Calculated properties

- 2H-silicon carbide, biaxially strained by +0.5% in the (101̄0) plane: GFN1-xTB (tight binding) V/N 11.4 A^3/atom [measured: unstrained SiC (P63mc): volume 10.34 Å³/atom (diffraction)]
- MgO (magnesium oxide), at 3 gigapascals: DFT (PBEsol) V/N 9.2 A^3/atom [measured: MgO (Fm-3m) at ambient pressure: volume 9.34 Å³/atom (diffraction)]
- sudburyite (palladium antimonide): PBE+rVV10L V/N 20.8 A^3/atom [measured: volume 20.10 Å³/atom (diffraction)]
- vacancy-ordered double perovskite cesium tellurium iodide: SevenNet-0 (machine-learned potential) V/N 48.9 A^3/atom
- TiAg in No. 129: PET-OMat-S (machine-learned potential) V/N 17.2 A^3/atom [measured: TiAg (P4/mmm): volume 17.17 Å³/atom (diffraction)]
- Zr (zirconium) in No. 225: PET-OMAD-S (machine-learned potential) V/N 22.2 A^3/atom [measured: Zr (Im-3m): volume 23.72 Å³/atom (diffraction)]
- ordered MgAgSb₀.₇₅As₀.₂₅ in No. 215: DFT-LDA V/N 21.2 A^3/atom
- Heusler TiRu₂Al: DFT (PBE) V/N 14.2 A^3/atom
- Ti2VC3 in I4/mmm: DFT-LDA V/N 9.3 A^3/atom
- stishovite (SiO2) in P42/mnm, at 7.5 GPa: rigid-ion Morse (force field) V/N 8.2 A^3/atom [measured: SiO2 (P42/mnm) at ambient pressure: volume 7.75 Å³/atom (diffraction)]
- cuprostibite (dicopper antimonide): DFT (PBEsol) V/N 15.8 A^3/atom [measured: volume 16.28 Å³/atom (diffraction)]
- body-centered cubic lithium metal, at 1 gigapascals: MEAM (force field) V/N 19.8 A^3/atom [measured: Li (Im-3m) at ambient pressure: volume 21.05 Å³/atom (20 K, diffraction)]
- ordered PbTe₀.₇₅Se₀.₂₅ in No. 221: GFN1-xTB (tight binding) V/N 29.2 A^3/atom
- KZnSb in No. 187: DFT (PBEsol) V/N 30.9 A^3/atom [measured: KZnSb (P63/mmc): volume 31.24 Å³/atom (diffraction)]
- hcp La in P63/mmc: PET-OMat-S (machine-learned potential) V/N 37.6 A^3/atom [measured: La (Fm-3m): volume 37.30 Å³/atom (diffraction)]
- gamma-copper(I) bromide, at 1.5 gigapascals: r2SCAN meta-GGA V/N 22.3 A^3/atom [measured: CuBr (F-43m) at ambient pressure: volume 23.09 Å³/atom (diffraction)]